Compound & Symmetry & System & Theory & Remark & Result & expt. \\
\hline
Ga3AlN3P & P3m1 & - & SCAN & doubtful: it includes the strain energy of another functional's geometry & enthalpy of formation -0.50 eV/atom & - \\
2H-SiC & - & initial structure: wurtzite & SevenNet-0 (machine-learned potential) & - & volume 10.5 Å^3/atom & volume 10.34 Å³/atom (diffraction) \\
Ga2TaNbN4 & P3m1 & P3m1 order with 20% unlike pairs & MACE-MPA-0 (machine-learned potential) & - & E − E(P-6m2 order, 40% unlike pairs) 45.22 meV atom⁻¹ & - \\
orthorhombic Hf$_2$VCN$_2$ & Imm2 & (010) in-plane biaxial strain of -4.5%, no out-of-plane cell relaxation & rSCAN & not the ground state; doubtful & electronic density of states near the Fermi level (within about 0.2 eV) 0.439 states/eV per atom & - \\
monoclinic Al$_2$Ga$_2$P$_3$As & Pm & - & GGA-PBEsol & - & lattice constant a 6.395 Å; cell parameter along the b axis 3.885 Å; c lattice constant 6.724 Å; calculated density 3.591 g cm⁻³; mean nearest-neighbour (NN) spacing 2.372 Å; lattice angle β of the conventional cell 90.03 degrees & - \\
In2SSe2 & P-3m1 & - & PET-OMat-S+D3(BJ) (machine-learned potential) & - & lowest q = 0 optical phonon frequency ν$_{opt}$ (minus sign if imaginary) -103.0 cm-1 & - \\
trigonal GeBi$_3$SbS$_7$ & P3m1 & - & GGA-PBEsol & - & effective mass of electrons 0.23 m₀ & - \\
trigonal GeBi$_4$Te$_7$ & P-3m1 & ε_[1-100] = -0.75%, uniaxial & rVV10 & - & lattice constant a 4.436 Å; calculated density 7.188 g cm⁻³; mean nearest-neighbour (NN) spacing 3.115 Å; shortest Te–X distance (X in the first shell) 3.068 Å; largest Te–ligand distance in the first coordination shell 3.324 Å; avg. transverse strain ε$_T$ 0.232 % & unstrained GeBi4Te7 (hexagonal, P-3m1): density 7.61 g/cm³; unstrained GeBi4Te7 (trigonal, P-3m1): a = 4.351 Å \\
trigonal Mo$_4$SSe$_4$Te$_3$ & P3m1 & (0001) in-plane biaxial strain of +3%, no out-of-plane cell relaxation & r2SCAN+rVV10 & - & energy relative to the unstrained structure 23.56 meV atom⁻¹; average in-plane stress (σ$_{xx}$ + σ$_{yy}$)/2 (tensile > 0) 5.396 GPa & - \\
YAlO3 & Imma & +1.5% uniaxial strain along [001] & GGA-PBEsol & - & lowest q = 0 optical phonon frequency ν$_{opt}$ (minus sign if imaginary) 106.6 cm-1; mean high-frequency relative permittivity 4.273; orientationally averaged refractive index in the long-wavelength limit 2.067 & unstrained YAlO3 (Pnma): refractive index 1.95 (single crystal, at 370 nm, Ce-activated); unstrained YAlO3 (orthorhombic distorted perovskite (Pbnm), Pnma): electronic permittivity 3.625 (single crystal, along b, 300 K, spectroscopic ellipsometry) \\
Ta2NbWC4 & P-6m2 & - & r2SCAN meta-GGA & - & electronic density of states near the Fermi level (within about 0.2 eV) 0.623 states/eV per atom & - \\
InGa2YN4 & P-42m & - & SevenNet-0 (machine-learned potential) & - & Hill shear modulus 47.14 GPa; VRH Young's modulus 125.5 GPa; C$_{11}$ 162.3 GPa; C$_{12}$ 101.9 GPa; C$_{13}$ 104.4 GPa; C$_{33}$ 169.3 GPa & - \\